Simulation summary

crystal  method  Mn²⁺ photoluminescence (PL) energy [eV]
weberite-type AlZnNa2F7  a hybrid's calculation of manganese's light (HSE06 ΔSCF on r²SCAN+U's structure, scaled to measurement)  2.1